Computed values

Within r²SCAN, Co2Ni2PtBe [P4/mmm] is found to have a mass per unit volume of 11.07 g/cm^3, an energy relative to competing phases of 125 meV/atom, an atomisation energy per atom of 4.85 eV/atom and a DOS at EF of 0.54 per eV per atom.

Within r2SCAN+U, FePO4 [Cc] is found to have a V/N of 14.4 A^3/atom. In experiments on FePO4 (P3121), the volume is 13.94 Å³/atom (diffraction).

Within r²SCAN, Cs4TaS4I [Pmc21] is found to have a mass per unit volume of 3.48 g/cm^3, an energy relative to competing phases of 41 meV/atom and an atomisation energy per atom of 3.93 eV/atom.

TbAgIn [P63/mmc] was studied in r²SCAN, where its mass per unit volume equals 9.01 g/cm^3 and its DOS at EF equals 0.642 per eV per atom.

Within r²SCAN, Sr2(SO4)F2 [C2] is found to have a formation energy per atom of -2.96 eV/atom.

K2Mg2BiSb [P4/nmm] was studied in rev-vdW-DF2, where its mass per unit volume equals 3.91 g/cm^3 and its energy relative to competing phases equals 1 meV/atom.

Within HSE, Na4SnSe4 [P-421c] is found to have a calculated smallest valence-to-conduction band separation at the same k-point of 2.48 eV.

Within r²SCAN, Ra2SnCl6 [P31m] is found to have a r2SCAN electronic dielectric constant of 3.52.

Within r²SCAN, Na2CuFe3O8 [Pm] is found to have a formation energy per atom of -1.43 eV/atom.

Within r²SCAN, Fe3Te [Pmmn] (remark: the magnetic order is undecided) is found to have a magnetization M of 2.05 μ_B/atom.

Within r2SCAN+rVV10, Sb2Te2Se [R-3m] is found to have a mass per unit volume of 6.22 g/cm^3, an energy relative to competing phases of 34 meV/atom, an atomisation energy per atom of 2.82 eV/atom and a DOS at EF of 0.01 per eV per atom.

Ru2As [Pnma] (compare: mixture) was studied in GGA-PBEsol, where its band gap calculated with the PBEsol functional equals 0.00 eV.

CuAlTe2 [Pna21] was studied in r²SCAN, where its V/N equals 27.4 A^3/atom.

Li4Sb2S7 [C2] was studied in r²SCAN, where its formation energy per atom equals -0.79 eV/atom.

ScRhSe [F-43m] was studied in r2SCAN+rVV10, where its mass per unit volume equals 6.88 g/cm^3, its energy relative to competing phases equals 216 meV/atom, its atomisation energy per atom equals 5.41 eV/atom and its DOS at EF equals 0.01 per eV per atom.

Within LDA against the same mixture, SmAg4In [F-43m] (compare: mixture) is found to have a formation energy with respect to competing phases (LDA) of -5 meV/atom.

PdBr2 [R-3m] was studied in r²SCAN, where its V/N equals 26.6 A^3/atom. When PdBr2 (C2/c) is measured, the volume is 27.39 Å³/atom (diffraction).

Within G₀W₀@r2SCAN, tetragonal double perovskite Ba2HoTaO6 (remark: 4f levels left out) is found to have a minimum over k of Ec(k) − Ev(k) in r2SCAN-based G0W0 of 5.63 eV and an Eg,dir − Eg (G0W0 on r2SCAN) of 0.04 eV.

SrNi12B6 [R-3m] was studied in GGA-PBE, where its magnetization M equals 0.00 μ_B/atom.

alpha-AlO(OH) was studied in r²SCAN, where its formation energy per atom equals -2.51 eV/atom. When it is measured, the formation enthalpy is -999.4 kJ/mol, or -2.59 eV/atom (diaspore, 298.15 K).

Within r2SCAN+rVV10, Hf(HPO3)2 [P-3m1] is found to have a magnetization M of 0.00 μ_B/atom.

Fe3Ga2Ge3 [P-4n2] was studied in HSE, where its calculated bandgap equals 0.34 eV.

Ba2AgFeO5 [P4/mmm] was studied in r²SCAN, where its maximum local magnetic moment equals 3.22 μ_B, its Js equals 0.00 T, its absolute spin polarisation at the Fermi level equals 0.0 % and its energy of the lowest non-ferromagnetic order relative to the ferromagnetic state equals -38.6 meV per magnetic atom.

Within r2SCAN+rVV10, TiV2O7 [P21/m] is found to have a magnetization M of 0.00 μ_B/atom.

Within r²SCAN, Cs2Li3In3O7 [P31m] is found to have a mass per unit volume of 5.84 g/cm^3 and an atomisation energy per atom of 3.96 eV/atom.

Cr [Im-3m] was studied in GGA-PBE, where its shear elastic modulus equals 127 GPa and its modulus of elasticity equals 311 GPa. Measurements on Cr (Im-3m) find a shear modulus of 115 GPa (293 K, isotropic aggregate) and a Young's modulus of 279 GPa (293 K).

Within HSE, K2NiP2 [Cmcm] is found to have a calculated bandgap of 1.85 eV.

Within r2SCAN+rVV10, SrCaI3 [Cmc21] is found to have a formation energy per atom of -1.66 eV/atom.

Rb3Sc2CrO6 [R-3m] was studied in GGA-PBEsol, where its V/N equals 13.8 A^3/atom.

K3Hg2Bi3 [Cmcm] was studied in LDA, where its formation energy per atom equals -0.37 eV/atom.

Within r²SCAN, CoZnAl [Fdd2] is found to have a magnetization M of 0.00 μ_B/atom.

TlPb3BiO5 [P4/nmm] was studied in r2SCAN+rVV10, where its formation energy per atom equals -1.17 eV/atom.